According to PBE+D3, α-calcium hydride (100) (14.8 Å thick film) has a calculated lowest direct band-gap energy E_dir of 3.552 eV. At the DFT-PBE level, C54 titanium disilicide (remark: doubtful: it includes the strain energy of another functional's geometry) shows an enthalpy of formation of -0.55 eV per atom. Experimentally, it has a formation enthalpy of -170.9 kJ/mol, or -0.5904 eV/atom (powder, high-temperature calorimetry). According to DFT (r2SCAN), In_Cd (site 1 of 4) in Cd6SSe5 [R3, no. 146] (1 in every 12 substituted) has a substitutional energy of 1.05 eV. According to MACE-MPA-0 (machine-learned potential), FePd [R-3m] (remark: without LO-TO splitting) has a maximum zone-center phonon frequency (no LO-TO splitting) of 225 cm-1. At the DFT-PBE level, C_N (next to 3 In and 3 Sc) in InSc2N3 [P-3m1, no. 164] (1 in every 12 substituted) shows a substitutional energy of 3.25 eV. At the DFT-PBE level, wurtzite AlP [P63mc] shows a calculated maximum gap around the Fermi energy of 1.988 eV and a calculated ε(lowest unoccupied) − ε(highest occupied) of 1.988 eV. Experimentally, AlP (zincblende, F-43m) has a band gap of 2.49 eV (0 K, indirect). According to vdW-DF, the (001) surface of Ni3Sn2Bi2 [C2/m] (10.5 Å film) has a work function φ of 3.99 eV. According to DFT-PBE, ScInAlN3 [P3m1] has an orientationally averaged effective hole mass (harmonic average) of 0.698 m_0.